First-principles data

r2SCAN run on Be5HgS3Se3 in P3m1 finished: calculated minimum direct band gap = 1.640 eV
HSE06 run on HfAl2ZnN4 in I-42m finished: calculated minimum direct band gap = 4.438 eV, arithmetic mean of the Voigt and Reuss shear moduli = 79.70 GPa, Young's modulus (Voigt–Reuss–Hill average) = 208.7 GPa, elastic modulus C11 = 234.7 GPa, elastic modulus C12 = 149.9 GPa, elastic modulus C13 = 150.2 GPa
TASK run on Al4GeO8 in C2/m, +2% uniaxial strain along [100], other dimensions held finished: calculated minimum direct band gap = 6.009 eV
HSE06 run on AuScGe in F-43m, uniaxial strain ε = -0.8% along [111] finished: calculated minimum direct band gap = 1.242 eV
HSE06 run on VRuTaO6 in P42nm (remark: doubtful) finished: calculated minimum direct band gap = 1.079 eV, maximum spin magnetic moment on a single atom = 0.956 μB
TASK run on PtHfS3Se in Cm finished: calculated minimum direct band gap = 1.798 eV
r2SCAN run on InHg2KSe4 in I222, +1.5% [100]/[010] shear strain finished: calculated minimum direct band gap = 1.883 eV
DD-r²SCANH run on InAl5As3P3 in P3m1, -1% biaxial strain in the (0001) plane finished: calculated minimum direct band gap = 2.360 eV
HSE06 run on BeCdGe2As4 in I-4, +2% uniaxial strain along [001], other dimensions held finished: calculated minimum direct band gap = 0.949 eV, E_strain = 3.058 meV atom⁻¹, uniaxial stress (+ tensile, − compressive) = 2.166 GPa
HSE06 run on HgSn2Pb2Se5 in Cm, lattice fixed to that of Pb2Sn2HgS5 finished: calculated minimum direct band gap = 0.574 eV
vdW-DF3-opt2 run on CsIn4Br5 in I4/m, on the lattice of CsIn4I5 finished: calculated minimum direct band gap = 2.329 eV
r²SCAN+D3(BJ)-ATM run on hexagonal gallium telluride in P6_3/mmc finished: calculated minimum direct band gap = 1.082 eV [observed: GaTe (P63/mmc): smallest direct gap = 1.45 eV (film, optical transmission)]
PBEsol run on Ga2Al3P3As2 in R3m, +1% biaxial strain in the (0001) plane finished: calculated minimum direct band gap = 1.202 eV
N12 run on RhLuF6 in R-3 finished: calculated minimum direct band gap = 2.036 eV
HSE06 run on zirconium silicate in F-43m, lattice fixed to that of TiSiO4 finished: calculated minimum direct band gap = 6.548 eV
HISS+SOC run on SnLa2Se4 in C2/m, lattice fixed to that of Y2SnSe4 finished: calculated minimum direct band gap = 1.828 eV
GW (G₀W₀@r²SCAN) run on CdNaKTe2 in I-4m2, lattice fixed to that of KNaHgTe2 finished: calculated minimum direct band gap = 2.139 eV
HSE06+D3 run on bromine monochloride in Cmcm, under biaxial strain of +0.5% in the (100) plane finished: calculated minimum direct band gap = 3.298 eV
HSE06 run on Sc2Sn2Se5 in P-3m1 finished: calculated minimum direct band gap = 0.842 eV
HSE06 run on ScGaAl2N4 in P4mm finished: calculated minimum direct band gap = 1.899 eV
r2SCAN run on epsilon-indium monoselenide, +1.12% [1-100]/[0001] shear strain finished: calculated minimum direct band gap = 0.868 eV [observed: unstrained InSe (P-6m2): band gap = 1.31 eV (4 K, near-band-edge photoluminescence peak)]
mTASK run on GaGe2Sb in I-42d, at 1.5 GPa finished: calculated minimum direct band gap = 0.439 eV
PBEsol+D3(BJ) run on chalcopyrite zinc germanium phosphide in I-42d, +2.25% [100]/[001] shear strain finished: calculated minimum direct band gap = 1.228 eV [observed: unstrained ZnGeP2 (chalcopyrite, I-42d): smallest direct gap = 2.34 eV (298 K, at Gamma)]
r2SCAN run on Zn3HgMgS3Te2 in Cm finished: calculated minimum direct band gap = 1.086 eV
r2SCAN run on CuLuBaSe3 in Cmcm finished: calculated minimum direct band gap = 1.436 eV
revM11 run on MgZn3Se4 in P3m1, on the lattice of MgZn3S4 finished: calculated minimum direct band gap = 7.907 eV
PBEsol run on Zn4Cd4S7Se in P3m1, lattice fixed to that of Mg4Zn4S7Se finished: calculated minimum direct band gap = 0.817 eV
HSE12s run on scheelite-type hafnium silicate, under biaxial strain of -2.4% in the (110) plane finished: calculated minimum direct band gap = 7.101 eV
HSE06 run on AlLi2NaF6 in R-3 finished: calculated minimum direct band gap = 10.05 eV
PBEsol run on sodium gallate in R-3m, lattice fixed to that of CuGaO2 finished: calculated minimum direct band gap = 2.151 eV
HSE06+D3(BJ) run on boron monoselenide in R-3m, under 1 GPa finished: calculated minimum direct band gap = 3.876 eV
PBEsol run on Al4P3Sb in I-42m, lattice fixed to that of Ga4P3Sb finished: calculated minimum direct band gap = 1.045 eV